First-principles data

CO2 (carbon dioxide) (R-3c, No. 167), under an applied pressure of 3 GPa; r2SCAN+D3(BJ); theoretical lowest direct bandgap: 7.674 eV
magnesium cadmium mercury selenide MgCd2Hg2Se5 (I-4m2, No. 119), -0.8% (001) biaxial strain; MS-PBEl; theoretical lowest direct bandgap: 0.340 eV
Cd2GeSiN4 (I-42m, No. 121), keeping the Zn2GeSiN4 lattice; r²SCAN; theoretical lowest direct bandgap: 1.749 eV
Ag2GeS3 (Cmc2_1, No. 36), +1.6% (100) biaxial strain; HSE06; theoretical lowest direct bandgap: 1.856 eV; strain energy per atom: 2.750 meV/atom; mean in-plane stress σ_∥ (positive = tensile): 1.265 GPa [experiment: unstrained Ag2GeS3 (Cmc21): smallest direct gap 2.13 eV (powder, UV-vis diffuse reflectance)]
eta-uranium trioxide; HSE06; theoretical lowest direct bandgap: 3.832 eV [experiment: UO3 (P21): band gap 2.17 eV (experimental value quoted from Idriss)]
Bi2YS4Cl (C2/m), at 1.5 GPa; SCAN0; theoretical lowest direct bandgap: 3.634 eV
chalcopyrite copper gallium sulfide (I-42d, No. 122), [100] axis strained uniaxially by +1.5%; evGW@r2SCAN; theoretical lowest direct bandgap: 2.057 eV [experiment: unstrained CuGaS2 (I-42d): band gap 2.47 eV (295 K, E0(A) transition)]
C4H12F4O2Se2Sn2 (P-1, No. 2), under an applied pressure of 2 GPa; r2SCAN+D3(BJ); theoretical lowest direct bandgap: 4.087 eV
La2Nb2SiO9 (C2/m, No. 12); evGW@r2SCAN; theoretical lowest direct bandgap: 2.376 eV
CuAlTe2 (I-42d); TASK; theoretical lowest direct bandgap: 2.393 eV [experiment: band gap 2.06 eV (chalcopyrite, 300 K)]
MgTiO3 (P4mm); HSE06; theoretical lowest direct bandgap: 4.979 eV [experiment: MgTiO3 (geikielite, R-3): band gap 3.7 eV]
In4Al3As4P3 (R3m, No. 160); r²SCAN; theoretical lowest direct bandgap: 0.930 eV
La2TaNbO8 (C2); PBE0; theoretical lowest direct bandgap: 6.369 eV
Sn (tin) (Cmcm, No. 63), +3% biaxial (001) strain at constant perpendicular cell length; r²SCAN (remark: doubtful: the gap is so narrow that the bands may be crossed or inverted); theoretical lowest direct bandgap: 0.135 eV [experiment: unstrained Sn (α (gray tin), Fd-3m): band gap 0.0 eV (zero-gap)]
GeSi7 (Cm), -0.8% biaxial strain in the (010) plane; HSE06@PBE; theoretical lowest direct bandgap: 1.478 eV
cubic potassium hexafluoroaluminate, +1% (001) biaxial strain; HSE06; theoretical lowest direct bandgap: 8.450 eV; strain energy per atom: 0.695 meV/atom; mean in-plane stress σ_∥ (positive = tensile): 0.990 GPa
magnesium beryllium cadmium telluride MgBeCd2Te4 (P3m1, No. 156), keeping the MgBeZn2Te4 lattice; r2SCAN0; theoretical lowest direct bandgap: 3.349 eV
Pb5SnS5Te (P3m1, No. 156), -1% (0001) biaxial strain; HSE06; theoretical lowest direct bandgap: 0.878 eV
InAlBP3 (Imm2, No. 44); HSE06; theoretical lowest direct bandgap: 1.285 eV
Pb2HgO2Cl2 (C2/m), -1.2% biaxial strain in the (010) plane; r2SCAN+rVV10; theoretical lowest direct bandgap: 2.552 eV
CsSrCaO6I (R3, No. 146); HSE06; theoretical lowest direct bandgap: 4.561 eV; hole effective mass (harmonic mean over directions): 3.476 m₀
scandium indium aluminum nitride Sc2In2Al3N7 (Cm, No. 8), [010] axis strained uniaxially by -2.4%; HSE06; theoretical lowest direct bandgap: 3.505 eV
gold cobalt oxide AuCoO2 (P6_3/mmc, No. 194); HSE06; theoretical lowest direct bandgap: 2.394 eV
ordered AlSe0.5S0.5, 2D form, keeping the Ga2SeS lattice; LDA+SOC; theoretical lowest direct bandgap: 2.498 eV
Al3In2P2Sb3 (Cm, No. 8); TASK; theoretical lowest direct bandgap: 1.810 eV
Pb3CdSe4 (Amm2), at 3 GPa; M08-SO; theoretical lowest direct bandgap: 2.925 eV; median ħω of optical transitions: 5.274 eV
C4H9NO4Se (Pc); HSE06+D3; theoretical lowest direct bandgap: 5.340 eV
RbAg2TlSe2 (P-3m1); HSE06; theoretical lowest direct bandgap: 0.925 eV; hole effective mass (harmonic mean over directions): 0.573 m₀
CdZnGe2As4 (I-4, No. 82), [001] axis strained uniaxially by +0.8%; TASK; theoretical lowest direct bandgap: 0.746 eV
magnesium silver hafnium selenide MgAg2HfSe4 (I-4, No. 82); HSE06; theoretical lowest direct bandgap: 3.242 eV; hole effective mass (harmonic mean over directions): 1.131 m₀; G_Hill: 11.38 GPa; isotropic Young's modulus in the Voigt–Reuss–Hill (VRH) scheme: 31.53 GPa; c11: 56.61 GPa; c12: 39.75 GPa
SrCuSeF (P4/nmm, No. 129), +1.5% biaxial (001) strain at constant perpendicular cell length; HSE06; theoretical lowest direct bandgap: 2.363 eV; median ħω of optical transitions: 6.936 eV [experiment: SrCuSeF (P4/nmm): optical gap 2.8 eV (at an unstated temperature, by optical transmission, on a film)]
titanium gallium fluoride TiGa2F8 (C2/m, No. 12); GW (G₀W₀@r2SCAN); theoretical lowest direct bandgap: 5.134 eV